Simulation summary

Re₃Si (Fm3̄m) by GGA-PBEsol => lowest q = 0 optical phonon frequency ν_opt (minus sign if imaginary) 137.1 cm-1
LaNiO3 (R-3c) by SevenNet-0 (machine-learned potential) => atomic volume 11.7 Å3/atom [experiment: volume 11.25 Å³/atom (diffraction)]
BSb (P4₂/mnm) by GGA-PBEsol => directionally averaged hole effective mass (harmonic mean) 0.280 m_0
Ba₃As₂S₈ (P3̄m1), +1.5% equibiaxial strain in (0001) by mBJ => directionally averaged hole effective mass (harmonic mean) 1.088 m_0, median of the optical transition energies 6.933 eV
Sr₃AsClBr₂ (P4/mmm) by r²SCAN => directionally averaged hole effective mass (harmonic mean) 0.417 m_0
Sn₂Cd₂STe₃ (P4mm), at the lattice parameters of Pb₂Sn₂STe₃ by r²SCAN (remark: doubtful) => imaginary refractive index (589 nm) 2.483
Mg₂PN₃ (Cmc2₁), -0.75% uniaxial deformation along [001] by GGA-PBEsol => atomic volume 10.8 Å3/atom [experiment: unstrained Mg2PN3 (Cmc21): volume 10.87 Å³/atom (diffraction)]
MoV₂O₈ (C2/m), pressure: 8 GPa by PET-OMAD-S (machine-learned potential) => atomic volume 11.9 Å3/atom [experiment: MoV2O8 (Cmm2) at ambient pressure: volume 13.18 Å³/atom (diffraction)]
AlGa2N3 (Cmc21), -1.5% uniaxial strain along [001] by HSE06@PBE => computed minimum direct band gap 4.031 eV [experiment: AlGa2N3 (alloy, P63mc): band gap 4.09 eV (film, photoluminescence peak)]
Nb₃Ta₂ (I4/mmm) by mBEEF => electronic density of states near the Fermi level (within about 0.2 eV) 1.430 states/eV per atom
Fe2Pd2Ni3 (C2/m), +0.8% biaxial strain in the (001) plane by GGA-PBEsol => cell length a 8.259 Å, lattice parameter b 3.625 Å, lattice constant c 5.701 Å, mass per unit volume 9.832 g cm⁻³, mean distance to the closest neighbouring atom 2.507 Å, shortest Fe–X distance (X in the first shell) 2.490 Å
Ir₅Ta (C2/m), at the lattice parameters of TaPt₅ by r²SCAN => electronic density of states near the Fermi level (within about 0.2 eV) 0.875 states/eV per atom, isotropic shear modulus μ (Hill approximation) 165.4 GPa, Young's modulus E in the Hill approximation 410.3 GPa, VRH Poisson's ratio 0.240, longitudinal sound velocity vl (polycrystalline) 4.874 km s⁻¹, speed of sound (shear waves, polycrystal) 2.850 km s⁻¹
TiAlLaO₅ (C2/c), +3% equibiaxial strain in (001) by GGA-PBEsol => atomic volume 12.9 Å3/atom
Nb2MnSe4 (C2/m), spins ferromagnetic by HSE => computed band gap 0.00 eV
Fe4TiSi3 (P4/mmm) by GGA-PBEsol => ΔEf -0.74 eV per atom
C₆H₈N₂ (P2₁/c) by evGW0@r²SCAN => computed band gap 5.76 eV